Computed values

[r2SCAN+rVV10] CeNi2Ga (Pmma): maximum on-site magnetic moment = 0.56 μB, saturation magnetisation μ_0M_s = 0.11 T, magnitude of the spin polarisation of the Fermi-level density of states = 28 %, lowest energy among non-FM spin configurations, referenced to FM = 6 meV per magnetic atom
[rev-vdW-DF2] cubic SbS7F48 (Im-3m) (remark: the magnetic order is undecided): maximum on-site magnetic moment = 0.13 μB, saturation magnetisation μ_0M_s = 0.01 T, magnitude of the spin polarisation of the Fermi-level density of states = 57 %
[r2SCAN+U] triclinic Zn15CoV16O48 (P1) (remark: the magnetic order is undecided): maximum on-site magnetic moment = 2.46 μB, saturation magnetisation μ_0M_s = 0.26 T, lowest energy among non-FM spin configurations, referenced to FM = 0.0 meV per magnetic atom
[r2SCAN meta-GGA] Cs3BaEu4Mo8O32 (F222) (remark: the magnetic order is undecided): maximum on-site magnetic moment = 6.13 μB, saturation magnetisation μ_0M_s = 0.38 T, magnitude of the spin polarisation of the Fermi-level density of states = 100 %, lowest energy among non-FM spin configurations, referenced to FM = 0.0 meV per magnetic atom
[HSEsol] orthorhombic Ca4Zr3V8TcO32 (Fmm2) (remark: the magnetic order is undecided): maximum on-site magnetic moment = 1.73 μB, saturation magnetisation μ_0M_s = 0.06 T
[r2SCAN meta-GGA] monoclinic Na2VO3 (C2/m) (remark: the magnetic order is undecided): maximum on-site magnetic moment = 0.80 μB, saturation magnetisation μ_0M_s = 0.18 T
[r2SCAN meta-GGA] Ba2Ru7O18 (P-1): maximum on-site magnetic moment = 1.20 μB, saturation magnetisation μ_0M_s = 0.00 T
[r2SCAN meta-GGA] orthorhombic Gd3Si2O8Br (Pnma): maximum on-site magnetic moment = 6.88 μB, saturation magnetisation μ_0M_s = 0.00 T, lowest energy among non-FM spin configurations, referenced to FM = -2 meV per magnetic atom
[r2SCAN meta-GGA] rhombohedral ThHf2Co9 (R-3m): maximum on-site magnetic moment = 1.55 μB, saturation magnetisation μ_0M_s = 0.74 T, magnitude of the spin polarisation of the Fermi-level density of states = 48 %, lowest energy among non-FM spin configurations, referenced to FM = 29 meV per magnetic atom
[HSE06 hybrid DFT] monoclinic La7Cu16InO32 (C2): maximum on-site magnetic moment = 0.71 μB, saturation magnetisation μ_0M_s = 0.00 T, lowest energy among non-FM spin configurations, referenced to FM = -1 meV per magnetic atom
[r2SCAN meta-GGA] MgCoNi (Amm2): maximum on-site magnetic moment = 1.87 μB, saturation magnetisation μ_0M_s = 0.60 T, magnitude of the spin polarisation of the Fermi-level density of states = 41 %, lowest energy among non-FM spin configurations, referenced to FM = 21 meV per magnetic atom
[r2SCAN+U] Mg11Mn2O13 (Immm): maximum on-site magnetic moment = 4.15 μB, saturation magnetisation μ_0M_s = 0.00 T, lowest energy among non-FM spin configurations, referenced to FM = -51 meV per magnetic atom
[r2SCAN meta-GGA] cubic Cd3Zn12CoSe16 (I-43m) (remark: the magnetic order is undecided): maximum on-site magnetic moment = 2.40 μB, saturation magnetisation μ_0M_s = 0.05 T, lowest energy among non-FM spin configurations, referenced to FM = -3 meV per magnetic atom
[r2SCAN meta-GGA] Ni7Cu3 (R-3m) (remark: the magnetic order is undecided): maximum on-site magnetic moment = 0.82 μB, saturation magnetisation μ_0M_s = 0.00 T, magnitude of the spin polarisation of the Fermi-level density of states = 0.00 %, lowest energy among non-FM spin configurations, referenced to FM = -1 meV per magnetic atom; vs observed: Cu0.3Ni0.7 (alloy): saturation magnetisation = 0.17 T (150 K, 23.4 nm thick film, at 4.5 kOe, polarized neutron reflectometry)
[r2SCAN meta-GGA] Ag24Mg7ScF48 (P-1) (remark: the magnetic order is undecided): maximum on-site magnetic moment = 0.54 μB, saturation magnetisation μ_0M_s = 0.08 T, magnitude of the spin polarisation of the Fermi-level density of states = 100 %, lowest energy among non-FM spin configurations, referenced to FM = 1 meV per magnetic atom
[r2SCAN+U] triclinic Ba15Cu8CoO24 (P1): maximum on-site magnetic moment = 2.50 μB, saturation magnetisation μ_0M_s = 0.00 T, lowest energy among non-FM spin configurations, referenced to FM = -4 meV per magnetic atom
[r2SCAN+U] monoclinic Bi16MgNi7O48 (C2/m) (remark: the magnetic order is undecided): maximum on-site magnetic moment = 1.69 μB, saturation magnetisation μ_0M_s = 0.03 T, magnitude of the spin polarisation of the Fermi-level density of states = 22 %, lowest energy among non-FM spin configurations, referenced to FM = -10 meV per magnetic atom
[r2SCAN+U] triclinic K4Ni3O6 (P1): maximum on-site magnetic moment = 0.79 μB, saturation magnetisation μ_0M_s = 0.00 T, lowest energy among non-FM spin configurations, referenced to FM = -2 meV per magnetic atom
[r2SCAN+rVV10] trigonal Ta2NiS4 (P-3m1): maximum on-site magnetic moment = 0.88 μB, saturation magnetisation μ_0M_s = 0.00 T, magnitude of the spin polarisation of the Fermi-level density of states = 0.00 %, lowest energy among non-FM spin configurations, referenced to FM = -8 meV per magnetic atom
[r2SCAN+U] triclinic Li2MnW2O8 (P-1): maximum on-site magnetic moment = 4.18 μB, saturation magnetisation μ_0M_s = 0.00 T, lowest energy among non-FM spin configurations, referenced to FM = -3 meV per magnetic atom
[r2SCAN+U] orthorhombic HfNb8Mo7O32 (Fmm2): maximum on-site magnetic moment = 1.72 μB, saturation magnetisation μ_0M_s = 0.07 T, magnitude of the spin polarisation of the Fermi-level density of states = 11 %, lowest energy among non-FM spin configurations, referenced to FM = -53 meV per magnetic atom
[r2SCAN meta-GGA] cubic Hf3ZrN3 (I-43m) (remark: the magnetic order is undecided): maximum on-site magnetic moment = 0.12 μB, saturation magnetisation μ_0M_s = 0.06 T, magnitude of the spin polarisation of the Fermi-level density of states = 12 %
[r2SCAN meta-GGA] tetragonal TaNi15Sb4 (P4/mmm) (remark: the magnetic order is undecided): maximum on-site magnetic moment = 0.24 μB, saturation magnetisation μ_0M_s = 0.11 T, magnitude of the spin polarisation of the Fermi-level density of states = 6 %, lowest energy among non-FM spin configurations, referenced to FM = 0.0 meV per magnetic atom
[r2SCAN meta-GGA] cubic Rh2TaGa (Fm-3m) (remark: the magnetic order is undecided): maximum on-site magnetic moment = 0.24 μB, saturation magnetisation μ_0M_s = 0.12 T, magnitude of the spin polarisation of the Fermi-level density of states = 10 %, lowest energy among non-FM spin configurations, referenced to FM = 2 meV per magnetic atom
[r2SCAN+rVV10] tetragonal Ba3Fe2O6 (I4/mmm): maximum on-site magnetic moment = 3.56 μB, saturation magnetisation μ_0M_s = 0.00 T, lowest energy among non-FM spin configurations, referenced to FM = -230 meV per magnetic atom
[r2SCAN+rVV10] triclinic PdIn15Se16S8 (P1) (remark: the magnetic order is undecided): maximum on-site magnetic moment = 0.33 μB, saturation magnetisation μ_0M_s = 0.01 T, lowest energy among non-FM spin configurations, referenced to FM = 0.0 meV per magnetic atom
[r2SCAN meta-GGA] MnNiSi (Pnma): maximum on-site magnetic moment = 3.15 μB, saturation magnetisation μ_0M_s = 0.99 T, magnitude of the spin polarisation of the Fermi-level density of states = 10 %, lowest energy among non-FM spin configurations, referenced to FM = 55 meV per magnetic atom; vs observed: saturation moment per atom = 0.8733 μB (saturation magnetization)
[r2SCAN+rVV10] trigonal Li2TcF6 (P-31m): maximum on-site magnetic moment = 1.74 μB, saturation magnetisation μ_0M_s = 0.00 T, lowest energy among non-FM spin configurations, referenced to FM = -2 meV per magnetic atom
[r2SCAN+rVV10] Tl3GdBr6 (C2) (remark: the magnetic order is undecided): maximum on-site magnetic moment = 6.97 μB, saturation magnetisation μ_0M_s = 0.21 T, lowest energy among non-FM spin configurations, referenced to FM = 0.0 meV per magnetic atom
[r2SCAN meta-GGA] tetragonal Ti3W (P4/mmm): maximum on-site magnetic moment = 0.79 μB, saturation magnetisation μ_0M_s = 0.00 T, magnitude of the spin polarisation of the Fermi-level density of states = 0.00 %, lowest energy among non-FM spin configurations, referenced to FM = -40 meV per magnetic atom
[r2SCAN meta-GGA] rhombohedral CrBO3 (chromium borate) (R-3c): maximum on-site magnetic moment = 2.44 μB, saturation magnetisation μ_0M_s = 0.00 T, lowest energy among non-FM spin configurations, referenced to FM = -3 meV per magnetic atom
[r2SCAN meta-GGA] tetragonal Sc4Si2N (I4/mmm) (remark: the magnetic order is undecided): maximum on-site magnetic moment = 0.12 μB, saturation magnetisation μ_0M_s = 0.06 T, magnitude of the spin polarisation of the Fermi-level density of states = 50 %, lowest energy among non-FM spin configurations, referenced to FM = 3 meV per magnetic atom